Simulation summary

Task: estimate the HSEsol result for the F6 In2 Ti1 (010) surface (space group C2/m, No. 12) (15.0 Å thick layer).
Answer: calculated smallest valence-to-conduction band gap at the same k-point 2.343 eV

Q: What does PBEsol give for Al3 Ru6 Ti2 W1 (space group P-3m1, No. 164)?
A: The mean density of states in a window of roughly ±0.4 eV centred on EF is 0.507 states/eV per atom.

Task: estimate the HSE06 result for the scheelite-type europium vanadate (001) surface (8.5 Å thick layer).
Answer: ionization potential 8.2 eV

Task: estimate the HSE06 result for a neutral titanium-on-zirconium antisite (Ti_Zr) in Cr1 N4 Ti2 Zr1 (space group P4/mmm, No. 123) (simulation box of 32 atoms).
Answer: mean density of states in a window of roughly ±0.4 eV centred on EF 0.312 states/eV per atom, DOS spin polarization near EF 5.84 % and largest local spin magnetic moment μ_spin 2.857 μ_B

Q: What does HSE06 give for Br3 Cd1 Tl1 (space group Pnma, No. 62)?
A: The formation energy from the elements is -1.0 eV per atom.

Q: What does r²SCAN+SOC give for Pd1 Te5 (space group P2/m, No. 10) (remark: doubtful: it includes the strain energy of another functional's geometry)?
A: The formation energy from the elements is -0.1 eV per atom.

Task: estimate the r²SCAN result for Cu3 K3 P2 (space group R-3m, No. 166).
Answer: unit-cell edge length a 5.664 Å and cell parameter along the c axis 19.95 Å
Experiment gives it a = 5.72, c = 19.93 Å (diffraction).

Q: What does r²SCAN give for a mercury-on-silver substitution (Hg_Ag) in Ag1 As2 Ga3 Se2 (space group P-4m2, No. 115) (1 out of 4)?
A: The calculated gap between the highest occupied and lowest unoccupied levels is 0.000 eV and the calculated largest energy gap near the Fermi level is 0.234 eV.

Q: What does LDA give for the (100) surface of YCuBC (space group P4/nmm) (3.5 Å film)?
A: The E_vac − EF is 3.8 eV.

Q: What does HSE06 give for Zn substituting for Al in NbCo4Al (space group F-43m) (1 in 4)?
A: The mean density of states in a window of roughly ±0.4 eV centred on EF is 0.362 states/eV per atom, the DOS spin polarization near EF is -24.57 %, the cell spin magnetic moment is 24.29 μ_B and the largest local spin magnetic moment μ_spin is 1.984 μ_B.

Q: What does r²SCAN+D3(BJ) give for a two-dimensional crystal of yttrium(III) bromide (space group R-3, No. 148) (2 monolayers)?
A: The nearest-neighbor distance averaged over all atoms is 2.797 Å, the out-of-plane distance between the outermost atoms is 9.589 Å and the average interlayer spacing is 6.397 Å.

Task: estimate the N12 result for Ca1 K8 Se9 (space group Cm, No. 8) (pair arrangement: intermediate).
Answer: calculated largest energy gap near the Fermi level 0.344 eV and calculated gap between the highest occupied and lowest unoccupied levels 0.344 eV